Computed values

compound  symmetry  system  measured  method  remark  result
molybdenum diselenide  -  nanosheet  -  GFN1-xTB (tight binding)  -  calculated widest gap near the Fermi level 1.302 eV; calculated gap between filled and empty levels 1.302 eV
zinc-blende aluminum arsenide  -  (1 1 0) surface plane, 6.0 Å thin film  -  r2SCAN meta-GGA  -  mean distance to the nearest neighbour 2.438 Å; distance between the film's outermost nuclei 4.440 Å; shortest distance between two atoms 2.421 Å
HfSSe  P3m1, trigonal  nanosheet, thickness of 4 layers  -  HSE06@PBE  -  calculated smallest direct gap 2.493 eV
Ca3SSe2  P-6m2, hexagonal  (11-20) surface plane, 6.1 Å thin film  -  revPBE+D3(BJ)  -  electron affinity 2.39 eV
tin platinum selenide (SnPtSe4)  P2/m, monoclinic  Se-site Sb (next to 1 Pt and 2 Sn), 1/16 substitution  -  GGA-PBEsol  -  density of states within about 0.4 eV of the Fermi level 0.263 states/eV per atom
lithium copper phosphide (LiCu2P2)  I4/mmm, tetragonal  neutral Cu antisite on the Li site, 25-atom cell, μ_i = μ_i(pure element)  -  GGA-PBE  -  formation energy 1.87 eV
scandium silver germanide (ScAgGe)  P-62m, hexagonal  (10-10) surface plane, 15.7 Å thin film  -  PET-MAD-S 1.6 (machine-learned potential)  -  surface energy 1.52 J/m²
TiNbMn3Fe intermetallic  Cmc2_1, orthorhombic  -  -  GGA-PBEsol  -  density of states within about 0.4 eV of the Fermi level 1.357 states/eV per atom
2H-silicon carbide  -  (10-10) surface plane, H-terminated 13.3 Å slab  -  GGA-PBEsol  doubtful: it includes the strain energy of another functional's geometry  surface energy relative to the bulk and H2 molecules 0.000 J/m²
cerium platinum silicide (CePtSi2)  Cmcm, orthorhombic  -  -  MACE-MPA-0 (machine-learned potential)  -  formation energy -0.98 eV per atom
hafnium zirconium platinum selenide (HfZrPt2Se8)  C2/m, monoclinic  -  -  optB88-vdW  -  formation energy -0.83 eV per atom
indium(III) nitride  F-43m, cubic  (1 1 0) surface plane, 7.1 Å thin film  -  BLYP  -  ionization energy 5.00 eV
NiAs-type MgTe  P63/mmc  -  MgTe (phase not stated): band gap 3.49 eV  HSEsol  -  calculated band gap 1.49 eV
rubidium gold selenide (RbAuSe)  Cmcm, orthorhombic  neutral Rb vacancy, +1.6% biaxial (100) strain, 24-atom supercell, elemental reference states  -  SevenNet-0 (machine-learned potential)  -  formation energy 1.80 eV
indium gallium arsenide (InGa2As3)  Imm2, orthorhombic  (0 1 0) surface plane, 6.1 Å thin film  -  DFT-LDA  -  work function 5.17 eV
Fe2PCl  -  P-site Si in a sheet, 25% Si doping  -  DFT-LDA  doubtful: differences from other cells or methods may come from unequal k-meshes, smearings or other settings  net spin moment of the cell 16.25 μB; largest spin moment on one atom 1.989 μB
WSSe  P-3m1, trigonal  nanosheet, thickness of 2 layers  -  DFT-LDA  doubtful  electron effective mass 0.59 electron masses
delafossite PdCoO2  -  (11-20) surface plane, 4.3 Å thin film  -  GGA-PBE  -  density of states within about 0.2 eV of the Fermi level 0.888 states/eV per atom
TaW  Cmmm  (100) surface, 11.1 Å film  -  r2SCAN meta-GGA  -  surface energy 3.73 J/m²
Re2Mo2S5Se3  Pm, monoclinic  -  -  PBE+D3(BJ)  -  formation energy -0.59 eV per atom
SnSb2S2Te2  R3m, rhombohedral  neutral Sn vacancy, 28-atom cell, μ_i = μ_i(pure element)  -  rev-vdW-DF2  doubtful  formation energy 1.94 eV
nickel(II) oxide  R-3m, rhombohedral  Ni-site Li, 1/14 substitution  undoped NiO (R-3m): band gap 3.5 eV (4 K, optical reflectivity)  HSE06 hybrid DFT  -  calculated widest gap near the Fermi level 4.036 eV; calculated gap between filled and empty levels 0.000 eV; net spin moment of the cell 1 μB; largest spin moment on one atom 1.647 μB
K4ZnPAs  R3m  (11-20) surface, 8.5 Å film  -  MACE-MPA-0 (machine-learned potential)  -  surface energy 0.28 J/m²
Ni2SbTe2  P63/mmc  Mn substituting for Ni, 25% Mn  -  DFT-LDA  -  density of states within about 0.4 eV of the Fermi level 0.585 states/eV per atom; spin polarisation near the Fermi level -4.60 %; net spin moment of the cell 3.442 μB; largest spin moment on one atom 3.605 μB
WGeSi  I4mm, tetragonal  (1 0 0) surface plane, 8.2 Å thin film  -  PET-OMat-S (machine-learned potential)  -  surface energy 2.17 J/m²
Y2C2IBr  Cm  -  -  PBE+D3(BJ)  -  mean spacing of the layers 10.09 Å
ZnCdGeSiO6  Pc, monoclinic  -  -  r2SCAN meta-GGA  -  mean distance from Zn to its 4 nearest neighbours 2.111 Å; mean distance from Cd to its 4 nearest neighbours 2.238 Å
smithsonite (ZnCO3)  R-3c  -  density 4440 kg/m³, a = 4.653, c = 15.026 Å (smithsonite)  GGA-PBEsol  -  density 4.455 g/cm³; mean distance to the nearest neighbour 1.456 Å; lattice constant a 4.665 Å; lattice constant c 14.88 Å; mean distance from Zn to its 6 nearest neighbours 2.105 Å
HfSnSi2O8  Immm, orthorhombic  -  -  GGA-PBEsol  -  electron effective mass 0.35 electron masses
HfZrSi2O8  I-4m2, tetragonal  neutral Si vacancy (site 2 of 2), 36-site supercell  -  GGA-PBE  doubtful  largest spin moment on one atom 0.503 μB
indium gallium aluminum phosphide (InGaAlP3)  Imm2, orthorhombic  (0 1 0) surface plane, 5.9 Å thin film  -  HSE06@PBE  -  calculated smallest direct gap 1.464 eV
double perovskite strontium nickel molybdate  I4/m, tetragonal  (1 0 0) surface plane, 11.1 Å thin film  -  GGA-PBE  not the ground state  magnetic moment 0.20 μB per atom